Simulation summary

ordered ZnS0.5Te0.5 (R3m, #160) by SCAN (remark: doubtful: it includes the strain energy of another functional's geometry) -> heat of formation -0.63 eV/atom
HfTiN (P3m1, #156) by SG4 -> density of states within about 0.4 eV of the Fermi energy 0.777 states/eV per atom
MgCd3Zn2Te6 (Cm, #8) by HSE06 -> ρ 5.294 g cm⁻³, mean nearest-neighbour distance 2.732 Å, unit-cell edge length a 16.80 Å, cell parameter along the b axis 4.516 Å, c-axis length 10.80 Å, β (conventional cell) 105.7 °
MoNi2, film with its surfaces parallel to the (001) planes, thickness ≈ 11 Å by r2SCAN -> density of states within about 0.2 eV of the Fermi energy 0.980 states/eV per atom
Bi2As2Se3O4 (Amm2) by LDA (remark: doubtful: it includes the strain energy of another functional's geometry) -> ΔE_mix vs. Amm2 Bi4Se3O4 and Amm2 As4Se3O4 33.04 meV per atom
LiLaGe2 (Pnma, #62), neutral missing Ge atom (VGe) (4-fold site), periodic cell with 32 atoms by PBEsol -> density of states within about 0.4 eV of the Fermi energy 0.331 states/eV per atom
In2NP (Cm, #8), neutral interstitial O (O_{i}), 36-atom supercell, referenced to the pure elements by r²SCAN+rVV10 -> formation energy E_f -1.59 eV
NiAu2In (I4/mmm, #139) by PBEsol -> bulk modulus K 155 GPa
NiO2F (C222_1, #20), neutral missing F atom (VF), 32-atom supercell, referenced to the pure elements by PBEsol (remark: doubtful: the cells may be in different spin or electronic states, so their differences needn't come from the stated change) -> formation energy E_f 2.87 eV
ordered SrSe0.8Te0.2 (I4/m, #87), (001) surface, 12.6 Å thick by BEEF-vdW -> ionization potential (IP) 4.80 eV
Mo2GaC MAX phase (P6_3/mmc, #194), Nb-for-Mo substitution (NbMo), 1 in every 16 substituted by r2SCAN -> substitution energy -0.99 eV
Lu2ZnO4 (C2/m, #12), neutral Lu self-interstitial (Lu_{i}), 28-atom supercell, referenced to the pure elements by HSE06 -> formation energy E_f -0.49 eV
BaPdO3 (P6_3mc, #186), (10-10) surface, 14.7 Å thick by PBEsol -> calculated energy band gap 1.42 eV
Fe3Co4, film with its surfaces parallel to the (001) planes, ≈10-Å-thick layer, film plane {100} in the underlying cubic frame by LDA -> total magnetic moment per atom 2.10 μB per atom
ordered Ta0.5Nb0.5W (F-43m, #216) by HSE06 -> density of states within about 0.4 eV of the Fermi energy 0.608 states/eV per atom
YGa4Al (Pmma, #51), neutral Al self-interstitial (Al_{i}), periodic cell with 48 atoms by HISS -> density of states within about 0.4 eV of the Fermi energy 0.289 states/eV per atom
SrCa2LaRu (P4/mmm, #123) by r2SCAN -> unit-cell edge length a 5.895 Å, c-axis length 5.214 Å
perovskite lanthanum scandium oxide by PBEsol -> heat of formation -3.65 eV/atom
wolframite-type zinc molybdenum oxide, Si-for-Mo substitution (SiMo), 1 in every 4 substituted by HSE06 -> calculated widest gap in the density of states around E_F 2.570 eV, calculated gap between the highest occupied and lowest unoccupied levels 2.570 eV, total spin magnetic moment of the cell 2 μ_B, max. atomic spin moment m_s 0.734 μ_B; vs experiment: ZnMoO4 (P2/c): optical gap = 3.17 eV (at an unstated temperature, by optical absorption, on a powder of microcrystals)
Hf3PdNiAuAl3 (P3, #143) by AM05 -> density of states within about 0.4 eV of the Fermi energy 0.572 states/eV per atom
stannite-type Cu2ZnSiTe4, Na-for-Cu substitution (NaCu), 1 in every 10 substituted by r²SCAN+rVV10 -> substitution energy -0.74 eV
BiSb3P4S4 (P1) by HSE06+D3 (remark: doubtful: the reference from which the result counts may be unsound) -> ΔE_mix vs. P1 SbPS and P1 BiPS -2.414 meV per atom
CoVO4 (C2/m, #12), (001) surface, 17.8 Å thick by HISS -> electron affinity 5.02 eV
BaCu2O2 (I4_1/amd, #141), Cs-for-Ba substitution (CsBa), 1 in every 6 substituted by r²SCAN+rVV10 -> calculated widest gap in the density of states around E_F 1.690 eV, calculated gap between the highest occupied and lowest unoccupied levels 0.000 eV